First-principles data

Zr2Ta8Mn9 (I4/mmm), (001) surface
functional: r2SCAN
work function: 4.15 eV

Zn2SnAs2Po (P3m1)
functional: r2SCAN+rVV10
net magnetic moment: 0.00 μB per atom

Sr15Ni5O24 (Pmmm)
functional: r2SCAN
remark: the magnetic order is undecided
net magnetic moment: 0.06 μB per atom

Ti4Mn2O (Fd-3m), j: 0.95, double counting: fixed, bands: pbesol, kelvin: 600
functional: PBEsol+DMFT at 600 K with J = 0.95 eV and a fixed double counting, paramagnetic
paramagnet's gap by DMFT: 0.0 eV
mass enhancement by DMFT: 1.75
electronic heat capacity coefficient γ by DMFT, per formula unit: 19.2 mJ/(mol K²)
paramagnet's largest lasting local moment along one axis by DMFT: 1.14 μB
largest instantaneous local moment along one axis by DMFT: 2.55 μB

LuTaRu4Sn2 (P4/mmm)
functional: r2SCAN
bulk modulus: 203 GPa

CsBiSe2 (C2/c)
functional: r2SCAN+rVV10
bulk modulus: 14 GPa

Ca2NiN2 (I4/mmm)
functional: r2SCAN
volume: 15.3 Å³ per atom
expt.: volume = 15.56 Å³/atom (297 K, diffraction)

CoIr2O4 (Fd-3m)
functional: r2SCAN+U
largest atomic moment: 2.50 μB
magnetisation: 0.00 T
lead of parallel spins over the best other order: -6 meV per magnetic atom

Zn2Ru2O5 (P1)
functional: r2SCAN
volume: 11.3 Å³ per atom

BaNiC (P21/m)
functional: r2SCAN
formation energy: 0.05 eV per atom

BeB12N2 (R-3m), (12-32) slab
functional: r2SCAN
remark: may be polar
surface energy: 3.44 J/m²

Ru3Si (I-4)
functional: r2SCAN
formation energy: -0.23 eV per atom